DFT results

According to PBEsol, Cd2SnSiAs4 (I-4) has a volume of 25.7 Å³/atom.
At the r2SCAN level, rhombohedral HgB2SnO6 (#148) shows a volume of 11.1 Å³/atom.
According to PBEsol, tetragonal intermetallic Lu5ScRu4Al2 (#139) has a volume of 18.6 Å³/atom.
At the PBEsol level, tetragonal barium copper germanide BaCuGe3 (#107) shows a volume of 20.7 Å³/atom.
According to r²SCAN+SOC, cubic intermetallic ScZrRuIr (#216) has a volume of 17.0 Å³/atom.
According to SevenNet-l3i5 (machine-learned potential), CsClF6 (R-3) has a volume of 18.8 Å³/atom.
According to PBEsol, Ag3PtAu4Al8 (P1) has a volume of 16.6 Å³/atom.
According to HSE06, monoclinic intermetallic Y3NiZn2 (#10) has a volume of 21.6 Å³/atom.
According to PBEsol, Sc2SbTe (P4/mmm) has a volume of 24.4 Å³/atom.
According to r2SCAN, monoclinic tantalum molybdenum vanadium carbide Ta4MoVC6 (#12) has a volume of 10.7 Å³/atom.
At the PBEsol level, orthorhombic intermetallic Cu9AlIn2 (#71) shows a volume of 13.1 Å³/atom.
According to SCAN+rVV10, cubic silver vanadium selenide Ag3VSe4 (#215) has a volume of 27.7 Å³/atom.
At the HSE06 level, tetragonal In2CS (#115) shows a volume of 20.6 Å³/atom.
At the MS0 level, orthorhombic barium tin oxide BaSnO2 (#59) shows a volume of 24.9 Å³/atom.
Measurements on Ba2In2O5 (Ima2) find a volume of 16.97 Å³/atom (diffraction). According to HSE06, monoclinic barium indium oxide Ba2In2O5 (#12) has a volume of 17.2 Å³/atom.
At the PBEsol level, Sn2MnTe4 (C2/m) shows a volume of 28.9 Å³/atom.